formula, space group, case, experiment, method, theoretical band gap [eV]
NbRuN2, #156, 3 GPa, -, DFT-PBE, 0.00
ZnCd3Se4, #4, -, -, DFT-PBE, 0.81
TiN, #225, fixed InN cell, "unstrained TiN (rock-salt (B1), Fm-3m): band gap 0 eV (a metal, no gap)", AM05, 0.00
HfSi5C6, #156, -, -, DFT-HSE06, 1.68
Fe4HfY, #216, -, -, WC, 0.00
NbZrBaKO6, #216, (001) in-plane biaxial strain of -0.8%, -, DFT (LDA), 2.22
InGa3AlN5, Cm, -, -, HSE06@PBE, 2.39
SnSi7, #11, "+1.6% [001] uniaxial strain, lateral dimensions fixed", -, GFN1-xTB (tight binding), 0.00
Bi2Al4O9, Pbam, -, -, LAK, 3.31
Ga2CdZn2GeO8, #8, "-1.5% [010] uniaxial strain, lateral dimensions fixed", -, HSE06@PBE, 2.29
Li2ClBr, #156, "+2% (0001) biaxial strain, out-of-plane dimension fixed", -, DFT-r2SCAN, 5.74
FeGe2, #69, 5 GPa, "FeGe2 (I4/mcm) at ambient pressure: band gap 0 eV (metallic, no gap)", DFT-PBE, 0.00
Zn2CdMgSe4, #6, fixed MgCdZn2S4 cell, -, HSE06@PBE, 2.68
BaSe, #225, fixed PbSe cell, "unstrained BaSe (cubic): band gap 3.6 eV (70 K, direct)", GW (G₀W₀@PBE), 2.53
B2 AlSc, -, (001) in-plane biaxial strain of -1.5%, -, DFT-PBEsol, 0.00
zinc blende BN, -, (001) in-plane biaxial strain of -2.4%, "unstrained BN (cubic (zincblende), F-43m): band gap 6.0 eV (indirect)", HSEsol, 5.41